Calculations on CsAgZnTe₂ (I4̄m2) with PBEsol yield a calculated direct band gap of 0.699 eV.
Calculations on Al₂SSe₂ (Cm) with PBEsol yield a minimum optical phonon frequency ω_min at the Γ point (imaginary modes negative) of 50.95 cm-1.
With PBEsol, we obtain for Ag₄TiTe₄ (I4̄2m) (-3% isotropic strain within the (110) plane) (remark: doubtful) a mean high-frequency relative permittivity of 11.52 and an isotropically averaged refractive index n(λ → ∞) of 3.393.
Calculations on NaLiZrSe₃ (C2/m) with PBEsol (remark: doubtful) yield a static dielectric constant ε_0 of 29.0.
Calculations on BaCu₂TiO₃Se (P1) with r2SCAN (remark: doubtful) yield a harmonic average of the effective mass of holes over crystal directions of 3.703 m_e.
With PBEsol, we obtain for YRuAl₂ (Cmcm) (with the lattice vectors of YCoAl₂) (remark: without LO-TO splitting) an ω_max(Γ) of 366 cm-1.
Calculations on WRu₂Zn (Fm3̄m) (pressure: 5 GPa) with r2SCAN yield a V/N of 13.8 Å3/atom.
Calculations on In₄N₂PSb (P3m1) (-2% isotropic strain within the (0001) plane) with GAM yield a minimum optical phonon frequency ω_min at the Γ point (imaginary modes negative) of 31.90 cm-1.
Calculations on Ba₄N₂HI (R3̄m) with LDA yield a harmonic average of the effective mass of holes over crystal directions of 1.011 m_e.
Calculations on LaYRh2 (Pm) with N12 yield an average DOS within approximately ±0.4 eV of the Fermi level of 0.516 states/eV per atom and an E_mix (ref. LaRh and YRh, both Cmcm) of 5.840 meV per atom.
Calculations on MgCd₂Zn₂Te₅ (I4̄m2) with HISS yield a calculated direct band gap of 2.430 eV and a harmonic average of the effective mass of holes over crystal directions of 0.307 m_e.
Calculations on Sc₂Se₃ (Immm) (uniaxial strain ∥ [010]: -0.5%) with SCAN+rVV10 yield a V/N of 24.2 Å3/atom.
With PBEsol, we obtain for RbAgSnCl6 (P312) a Voigt–Reuss–Hill shear modulus of 4.50 GPa, a Young's modulus (Voigt–Reuss–Hill average) of 12.23 GPa, a stiffness matrix element C11 of 27.02 GPa, a stiffness matrix element C12 of 17.58 GPa and a stiffness matrix element C13 of 10.00 GPa.
Calculations on Li2TlAsS4 (I-42m) with LDA (remark: doubtful) yield an electron band mass of 0.77 m_e.
With PBEsol, we obtain for CdHf₃N₄ (Pm3̄m) an incompressibility of 253 GPa.
Calculations on NaO (P6̄2m) with r2SCAN (remark: without LO-TO splitting) yield an ω_max(Γ) of 862 cm-1. Measurements on it find a highest zone-centre phonon of 793 cm⁻¹ (powder, Raman spectroscopy).